Simulation summary

- Cs4CoO2Te (Imm2, orthorhombic): DFT-r2SCAN largest atomic moment 2.16 μB, magnetisation 0.00 T, lead of parallel spins over the best other order -2 meV per magnetic atom
- GaGeTe (R-3m): r²SCAN+rVV10 calculated least direct gap 0.50 eV
- TiOsZnSn (F-43m, cubic): DFT-HSE06 calculated band gap 0.3 eV
- Ti2GaN MAX phase: DFT-r2SCAN volume 13 Å³/atom
- TlHgF2 (P-1): r²SCAN+rVV10 density 9.33 g/cm³, cohesive energy 2.82 eV/atom
- NaLiGeF6 (R3, rhombohedral): r²SCANh calculated band gap 8.6 eV
- CuAu3S2 (P-1): r²SCAN, of the electrons alone, at long wavelengths refractive index 2.836, birefringence 0.264
- BaRh3In2 (P6mm, hexagonal), without spin polarization: DFT-r2SCAN volume 21 Å³/atom
- Fr2CsYBr6 (Fm-3m): r²SCAN+rVV10 calculated band gap 4.5 eV
- Cs2BeTeS (Ima2, orthorhombic): HSEsol calculated band gap 3.2 eV
- KHgF3 (R3c, rhombohedral): HSE06 under pressure (with r²SCAN's cells and pressures) least direct HSE06 gap's slope with the logarithm of the volume -1.32 eV
- CsRbAu2 (I41/amd): DFT-PBE density 5.26 g/cm³, energy above competing phases 33 meV/atom, cohesive energy 2.18 eV/atom
- Nd3Mg (Pm-3m, cubic): DFT-PBE density 5.91 g/cm³, energy above competing phases 45 meV/atom, states at Fermi level 1.28 per eV per atom
- SrSm3C (Pm-3m, cubic): the Hubbard-I limit (on PBEsol, with multiplets scaled to measurement) height of the empty 4f level above the Fermi level 0.88 eV, valence of the lanthanide in the Hubbard-I limit 3
- CoMnSe2 (R3m): DFT-r2SCAN largest atomic moment 4.18 μB, magnetisation 0.00 T, lead of parallel spins over the best other order -186 meV per magnetic atom
- Au3O2(CO3) (P-1, triclinic): r²SCAN+rVV10 energy of formation -0.5 eV/atom
- LaIrGe3 (I4mm, tetragonal): DFT-PBE calculated band gap 0.0 eV; vs expt.: band gap 0 eV (a metal, no gap)
- potassium metaarsenate (Pbcm, orthorhombic): DFT-r2SCAN volume 15 Å³/atom; vs expt.: KAsO3 (P21/c): volume 17.39 Å³/atom (300 K, diffraction)
- MgPdSi2S6 (C2/m, monoclinic): optB86b-vdW density 2.95 g/cm³, energy above competing phases 69 meV/atom
- Cs2MgSnPo4 (I-42m): DFT-HSE06 calculated least direct gap 1.75 eV
- Ce2Ir6B3 (Pmm2, orthorhombic): DFT-PBE largest atomic moment 0.52 μB, magnetisation 0.09 T, size of the spin polarisation at Fermi level 29 %, lead of parallel spins over the best other order 2 meV per magnetic atom
- eta-TiNi3: DFT-PBE energy of formation -0.5 eV/atom; vs expt.: formation enthalpy -0.36317 eV/atom (298 K)
- CoMnF4 (P2, monoclinic): r²SCAN+U largest atomic moment 4.26 μB, magnetisation 0.64 T, lead of parallel spins over the best other order -23 meV per magnetic atom
- CaCrO4 (I41/amd): r²SCANh energy of formation -2.4 eV/atom; vs expt.: formation enthalpy -1379 kJ/mol, or -2.382 eV/atom (tetragonal)
- LaNiAl2 (Pmma, orthorhombic): DFT-r2SCAN volume 20 Å³/atom
- Cs2TiGa2As4 (P42/mcm, tetragonal): DFT-r2SCAN volume 29 Å³/atom
- magnesium pyrosulfate (C2, monoclinic): DFT-r2SCAN electronic permittivity by r2SCAN 2.14
- ErOsSi (Cmcm, orthorhombic): DFT-r2SCAN volume 18 Å³/atom
- LuScBe2Ga2 (P3m1): DFT-r2SCAN bulk modulus 94 GPa
- K3Na(NO3)4 (R3, rhombohedral): r²SCANh energy of formation -1.0 eV/atom
- K2Mn2(SO4)3 (P213, cubic): r²SCAN+U+rVV10 density 3.11 g/cm³, energy above competing phases 6 meV/atom; vs expt.: density 3.057 g/cm³ (langbeinite type, X-ray density)
- Fe3Br5F (P31m, trigonal): r²SCAN+U+rVV10 density 4.43 g/cm³, energy above competing phases 48 meV/atom